* ZnBeSe2 [P3m1]: r2SCAN meta-GGA volume 20 A^3/atom
* MgTiV2O8 [C2/m, No. 12]: HSE06 hybrid DFT formation energy per atom -2.7 eV atom⁻¹
* Cs6Ta5NbBrF35 [P1]: r²SCAN+rVV10 volume 18 A^3/atom
* Hf10SnO21 [P-1]: GGA-PBEsol calculated direct band gap 2.56 eV
* MnZn6In16PbSn8Sb32 [P-42m, No. 111]: r²SCAN+rVV10 volume 34 A^3/atom
* monoclinic FeAsO4 [P21/c]: r²SCAN+rVV10 formation energy per atom -1.5 eV atom⁻¹ [expt.: formation enthalpy -899 kJ/mol (298.15 K, calorimetry)]
* Hf6ReZn5 [Cmmm, No. 65]: GGA-PBEsol net spin moment 0.0 Bohr magnetons per atom
* (210) FeCoNiGa surface [F-43m, No. 216]: r2SCAN meta-GGA workfunction 4.4 eV
* Sr3Al2O5Te [P4/mmm, No. 123]: r2SCAN meta-GGA compression modulus 104 GPa
* IrSiTe3 [R-3, No. 148]: HSE06+D3 calculated band gap E_g 0.5 eV
* Sr4YCuFe3O11 [I4mm, No. 107]: r2SCAN meta-GGA net spin moment 0.0 Bohr magnetons per atom
* BaAl4O7 [Pmn21, No. 31]: r2SCAN meta-GGA net spin moment 0.0 Bohr magnetons per atom